{"formula": "double perovskite barium nickel tungstate", "xc": "HSE06 hybrid DFT", "calculated band gap [eV]": 4.50, "lab value": "band gap = 3.2 eV (powder, UV-visible diffuse reflectance)"}
{"formula": "ordered Mg1.5Zn0.5Au(10-13) surface", "sg": "P-3m1, no. 164", "xc": "r2SCAN meta-GGA", "surface energy [J/m2]": 0.91}
{"formula": "Ba4P2O(10-2) surface", "sg": "P2_1/c, no. 14", "xc": "r2SCAN meta-GGA", "surface energy [J/m2]": 0.43}
{"formula": "TmTaSi", "sg": "P4/nmm", "xc": "r2SCAN, for the best-conducting or the mean polarisation", "remark": "above a zero of ε1 at 1.02 eV that is too damped to count", "energy of the lowest plasmon for the best-conducting or the mean polarisation [eV]": 17.20}
{"formula": "Nd4AsTe3", "sg": "Cmmm", "xc": "DFT (PBEsol)", "formation energy [eV/atom]": -1.51}
{"formula": "Mn3FeAl4", "sg": "P4/mmm, no. 123", "xc": "r2SCAN, from the optical spectrum", "plasma energy of the free electrons [eV]": 3.66}
{"formula": "Y3Mg2Ru", "sg": "P4/mmm, no. 123", "xc": "optB86b-vdW", "volume [Å³/atom]": 24.7}
{"formula": "RbNbSe3", "sg": "Cmc2_1, no. 36", "xc": "r2SCAN+rVV10", "magnetic moment [μB/atom]": 0.00}
{"formula": "Gd2ZrO5", "sg": "C2/c, no. 15", "xc": "HSE06, on the structure from r2SCAN, of the electrons alone, at long wavelengths", "birefringence": 0.064, "refractive index": 2.017}
{"formula": "Ag4Au3", "sg": "Immm, no. 71", "xc": "the bands' velocities (r2SCAN, with PBEsol's spin-orbit correction)", "plasma energy in r2SCAN, with any correction for spin-orbit coupling [eV]": 7.77}
{"formula": "Sc5BSe4", "sg": "I4/m, no. 87", "xc": "r2SCAN meta-GGA", "resistivity at 300 K of a square wire 8 nm wide in r2SCAN, with any correction for spin-orbit coupling [μΩ cm]": 38.7, "Drude lifetime of the electrons at 300 K in r2SCAN, with any correction for spin-orbit coupling [fs]": 12.6, "phonon-limited resistivity at 77 K by Ziman's formula [μΩ cm]": 4.06, "plasma energy in r2SCAN, with any correction for spin-orbit coupling [eV]": 3.61, "rise of the phonon-limited resistivity with temperature at 300 K in r2SCAN, with any correction for spin-orbit coupling [% per K]": 0.383, "ratio of the highest to the lowest resistivity by direction in r2SCAN, with any correction for spin-orbit coupling": 1.24}
{"formula": "CuAl5", "sg": "P4/mmm, no. 123", "xc": "PBEsol with the coupling to phonons", "Sommerfeld coefficient γ [mJ/(mol K²)]": 7.63}
{"formula": "alpha-diplatinum silicide", "xc": "r2SCAN, from the optical spectrum", "plasma energy of the free electrons [eV]": 7.42}
{"formula": "PaPt2Al", "sg": "P6_3/mmc, no. 194", "xc": "r2SCAN meta-GGA", "shear modulus [GPa]": 60, "Young's modulus [GPa]": 162}
{"formula": "CsBaBi2", "sg": "P4/mmm, no. 123", "xc": "r2SCAN meta-GGA", "calculated band gap [eV]": 0.00}
{"formula": "SrCdBiH", "sg": "P4/nmm, no. 129", "xc": "r2SCAN+rVV10", "formation energy [eV/atom]": -0.58}
{"formula": "TlMn2S4", "sg": "P2/m, no. 10", "xc": "Boltzmann equation in r2SCAN", "remark": "without scattering by electrons or spins; metallic, and in good metals electrons carry most of the heat; the lattice part leaves out scattering by electrons, so may be too high", "ratio of the best direction's lattice thermal conductivity to the worst's at 300 K by the Boltzmann equation in r2SCAN": 7.71, "lattice thermal conductivity in its worst direction at 300 K by the Boltzmann equation in r2SCAN [W/(m K)]": 0.27, "mean lattice thermal conductivity in r2SCAN at 300 K [W/(m K)]": 1.34}
{"formula": "Ag3HfTe4", "sg": "P-43m, no. 215", "xc": "Boltzmann equation in r2SCAN", "remark": "without scattering by electrons; metallic, and in good metals electrons carry most of the heat; the lattice part leaves out scattering by electrons, so may be too high", "ratio of the best direction's lattice thermal conductivity to the worst's at 300 K by the Boltzmann equation in r2SCAN": 1.00, "lattice thermal conductivity in its worst direction at 300 K by the Boltzmann equation in r2SCAN [W/(m K)]": 1.06, "mean lattice thermal conductivity at 300 K by the Boltzmann equation in r2SCAN [W/(m K)]": 1.06}
{"formula": "Rb2Sn2O3", "sg": "R-3m", "xc": "r2SCAN meta-GGA", "volume [Å³/atom]": 23.3, "lab value": "volume = 23.07 Å³/atom (diffraction)"}
{"formula": "antiperovskite Y3TlC", "sg": "Pm-3m, no. 221", "xc": "r2SCAN meta-GGA", "density [g/cm³]": 6.78, "energy above competing phases [meV/atom]": -165, "cohesive energy [eV/atom]": 5.06, "states at Fermi level [per eV per atom]": 0.05}
{"formula": "BABF", "sg": "P-62c, no. 190", "xc": "r2SCAN meta-GGA", "density [g/cm³]": 4.47, "energy above competing phases [meV/atom]": -21, "cohesive energy [eV/atom]": 6.21}
{"formula": "Sb3Te2", "sg": "R-3m, no. 166", "xc": "Meep, on r2SCAN+rVV10", "wire-grid extinction ratio at 248 nm [dB]": 13.2, "wire-grid transmittance at 248 nm [%]": 40}
{"formula": "CaSc2S4", "sg": "Pnma, no. 62", "xc": "a fit to the RPA's screening (on r2SCAN's bands)", "inverse range of the screening [Å⁻¹]": 1.30}
{"formula": "Ba2SrTi2O7", "sg": "Fmm2, no. 42", "xc": "HSE06 hybrid DFT", "magnetic moment [μB/atom]": 0.00}